Calculated properties

[r2SCAN] Zr6FeCu (space group I4/mmm): volume = 19.9 A^3/atom
[r2SCAN+rVV10] CuSeO4·5H2O (space group P-1): volume = 8.7 A^3/atom
[r2SCAN] NbNiZn (space group Pmma): volume = 13.9 A^3/atom
[r2SCAN+rVV10] K3Sr2PaS6 (space group C2/m): volume = 27.9 A^3/atom
[r2SCAN+rVV10] C2H10N2S4W (space group P212121): volume = 12.3 A^3/atom [lab value: volume = 12.54 Å³/atom (293 K, diffraction)]
[r2SCAN+U] Na2Fe(SO4)2·2H2O (space group P21/c): volume = 10.2 A^3/atom
[r2SCAN] CrFe2Rh3 (space group Cmmm): volume = 13.6 A^3/atom
[r2SCAN+rVV10] C22H14Br2F4N6O2Zn (space group C2): volume = 11.1 A^3/atom
[r2SCAN+rVV10] RbAgI2 (space group Cmcm): volume = 39.8 A^3/atom
[r2SCAN+rVV10] CePrGeBr2 (space group P3m1): volume = 32.1 A^3/atom
[r2SCAN] CaRuSi3 (space group I4mm): volume = 17.1 A^3/atom
[r2SCAN+rVV10] Cs3FeS3 (space group Cmce): volume = 33.2 A^3/atom
[r2SCAN] Sc2AgZn (space group Pmma): volume = 19.2 A^3/atom
[r2SCAN] La2Co2Al2C (space group C2/m): volume = 19.0 A^3/atom
[r2SCAN+rVV10] Rb2Sc2TiS6 (space group C2/m): volume = 24.7 A^3/atom
[r2SCAN] Sc3Ru2IrAl3 (space group P-62m): volume = 16.9 A^3/atom
[r2SCAN+U] MnInZrF7 (space group Cmcm): volume = 15.2 A^3/atom
[r2SCAN] Ni4Sb3Se5 (space group R3): volume = 18.4 A^3/atom
[r2SCAN] La3SbO4Cl4 (space group Pmm2): volume = 19.4 A^3/atom
[r2SCAN+U] Mn4(P4O13)(PO4)(P2O7) (space group P-1): volume = 12.4 A^3/atom
[r2SCAN] Ca6Ir5Al7 (space group P63/mcm): volume = 18.6 A^3/atom
[r2SCAN+rVV10] La4CSb2 (space group I4/mmm): volume = 30.6 A^3/atom
[r2SCAN+rVV10] Ac2Rh2I (space group P-6m2): volume = 30.5 A^3/atom
[r2SCAN+rVV10] C4H16CaCl2N8O4 (space group P21/c): volume = 10.0 A^3/atom